Calculated properties

## CoRuLa2O6 in Fm-3m, no. 225
GGA-PBE results
total magnetic moment per atom: 0.37 μB/atom

## LaGdO3 in P3m1
HSE results
total magnetic moment per atom: 1.40 μB/atom

## VCuRb4F8 in P4/mmm, no. 123
r²SCAN results
total magnetic moment per atom: 0.25 μB/atom

## VSeO5 in Pnma, no. 62, same cell size and shape as SnSeO5
r²SCAN results
total magnetic moment per atom: 0.14 μB/atom

## Al3Mn6TaAs3 in P-6m2, no. 187
TPSS results
total magnetic moment per atom: 0.90 μB/atom

## CuAgYBaO5 in P4mm, no. 99, biaxially strained by -0.5% in the (001) plane
GGA-PBE results
total magnetic moment per atom: 0.05 μB/atom

## AgMn2F6 in P321, no. 150
PBE+U results
total magnetic moment per atom: 1.00 μB/atom

## Ga2Ni2SrO7 in C2/c, no. 15
PBE+U results
total magnetic moment per atom: 0.00 μB/atom

## CrNbS2O10 in P4, +3% uniaxial strain along [100]
GGA-PBE results
total magnetic moment per atom: 0.19 μB/atom

## SnGaFe6 in P-6m2, no. 187, moments aligned ferromagnetically
SCAN results
total magnetic moment per atom: 1.83 μB/atom

## ReSnSe4 in P3m1, no. 156, under an applied pressure of 2 GPa
rev-vdW-DF2 results
total magnetic moment per atom: 0.14 μB/atom

## MnFeCo3Pd3 in Pmmm, +1.5% shear strain between [100] and [001]
DFT-LDA results
total magnetic moment per atom: 1.27 μB/atom

## CoSe (cobalt(II) selenide) in P63/mmc, no. 194, same cell size and shape as TiSe
r²SCAN results
total magnetic moment per atom: 1.20 μB/atom

## CoMnY in Imma, no. 74, +2% biaxial strain parallel to (001), zero out-of-plane strain
GGA-PBEsol results
total magnetic moment per atom: 0.89 μB/atom

## FeNi3 in P-6m2, no. 187
WC results
total magnetic moment per atom: 1.09 μB/atom
observed: FeNi3 (Pm-3m): saturation moment per atom 1.183 μB (magnetic induction)

## Al2IrCo in Fm-3m, no. 225, same cell size and shape as LiIrAl2
PW91 results
total magnetic moment per atom: 0.06 μB/atom